We ran r2SCAN+rVV10 on Ba3Hf3Al2N2 (P-4m2) (remark: doubtful: it includes the strain energy of another functional's geometry) and found that its ΔHf is -0.31 eV atom⁻¹.

We ran PBE on Ni2PdPtSi4 (Pm, #6) (+1% (100) biaxial strain) and found that its calculated energy gap is 0.00 eV.

We ran LAK on ordered W0.75Mo0.25Si2 (P2/m, #10) and found that its D(E) averaged from about 0.4 eV below to about 0.4 eV above EF is 0.087 states/eV per atom.

We ran rev-vdW-DF2 on boron nitride (Fmm2, #42) (-3.6% (010) biaxial strain) (remark: without LO-TO splitting) and found that its highest-frequency Γ mode without LO–TO splitting is 1552 cm^-1. When unstrained BN (hexagonal, P63/mmc) is measured, the highest zone-centre phonon is 1370 cm⁻¹ (Lorentz oscillator parameters from literature infrared data).

When SrKI3 (P4/mbm, #127) is calculated with PW91, the ΔHf is -1.88 eV atom⁻¹.

When CuPt-ordered InSb0.5As0.5 is calculated with PBE, the cell volume per atom is 33.0 Å3/atom.

When manganese (P4132, #213) is calculated with MEAM (force field), the cell volume per atom is 12.6 Å3/atom. Measurements on Mn (I-43m) find a volume of 12.21 Å³/atom (298 K, diffraction).

When La3Ir2 (R-3) is calculated with SCAN, the D(E) averaged from about 0.4 eV below to about 0.4 eV above EF is 0.763 states/eV per atom.

We ran HSE06 on AgCrO2 (C2/m) and found that its largest atomic spin magnetic moment is 2.470 μ_B.

When ordered Hf0.6Zr0.4S0.6Se1.4 (P3m1, #156) is calculated with rVV10, the ΔHf is -1.41 eV atom⁻¹.

We ran PBE on AlGaO3 (Cm, #8) and found that its ΔHf is -2.36 eV atom⁻¹.

When MoW2TiS8 (P3m1, #156) (uniaxially strained by +3% along [11-20], zero transverse strain) is calculated with PBE+D3(BJ), the energy difference ΔE with respect to the unstrained lattice is 9.657 meV per atom and the uniaxial stress (tension positive) is 5.913 GPa.

We ran MACE-MPA-0 (machine-learned potential) on ordered K0.5NaLi0.5O (I4mm, #107) and found that its ΔHf is -1.34 eV atom⁻¹.

We ran PBE0 on vacancy-ordered double perovskite cesium hexachlorotitanate (pressure: 6 GPa) and found that its calculated energy gap is 4.16 eV. As measured, Cs2TiCl6 (Fm-3m) has an optical gap of 2.54 eV (film, optical absorption onset).

When FePt (R-3m, #166) (-1% (0001) biaxial strain) is calculated with r2SCAN (remark: not the ground state), the net magnetic moment μ is 0.00 μB per atom. Measurements on unstrained FePt (P4/mmm) find a saturation moment per atom of 1.7 μB (magnetization).

We ran revPBE on CuCo (Pmmn, #59) and found that its D(E) averaged from about 0.2 eV below to about 0.2 eV above EF is 0.863 states/eV per atom, its average electron speed at the Fermi level is 3.144 10⁵ m/s, its spin polarisation of the electronic states near the Fermi level is -62.13 % and its largest atomic spin magnetic moment is 1.575 μ_B.

We ran Stillinger-Weber (force field) on sphalerite (zinc sulphide) (+0.5% (001) biaxial strain) and found that its cell volume per atom is 19.8 Å3/atom. When unstrained ZnS (F-43m) is measured, the volume is 20.51 Å³/atom (diffraction).

We ran r2SCAN on TaVO5 (P2/m) and found that its a-axis lattice constant is 3.824 Å, its unit-cell edge length b is 3.683 Å, its lattice parameter c is 12.60 Å, its density ρ is 5.870 g/cm^3, its average nearest-neighbour interatomic distance is 1.832 Å and its β (conventional cell) is 95.97 degrees.

When trizinc diantimonide (Pn-3m, #224) (pressure: 1.5 GPa) is calculated with r2SCAN (remark: doubtful), the D(E) averaged from about 0.2 eV below to about 0.2 eV above EF is 0.260 states/eV per atom.

We ran PBE on white tin (tin) and found that its cell volume per atom is 28.4 Å3/atom. In experiments on it, the volume is 27.05 Å³/atom (diffraction).

When ordered OsIn0.5Ga0.5Zn2 (R-3m, #166) is calculated with PBEsol (remark: doubtful: it includes the strain energy of another functional's geometry), the ΔHf is 0.38 eV atom⁻¹.

When Ge5S3Se7 (P3m1) is calculated with optB88-vdW, the ΔHf is -0.16 eV atom⁻¹.

When zinc blende tin carbide (F-43m, #216) (-0.8% [110] uniaxial strain) is calculated with PBEsol, the density ρ is 6.837 g/cm^3, the average nearest-neighbour interatomic distance is 2.174 Å, the shortest C nearest-neighbour distance is 2.174 Å, the distance from carbon to the furthest atom in its first coordination sphere is 2.179 Å and the average lateral strain is 0.222 %.

We ran PET-OMat-S (machine-learned potential) on FeTi4S8 (F-43m, #216) and found that its lowest zone-centre optic mode frequency (negative when imaginary) is 43.63 cm^-1.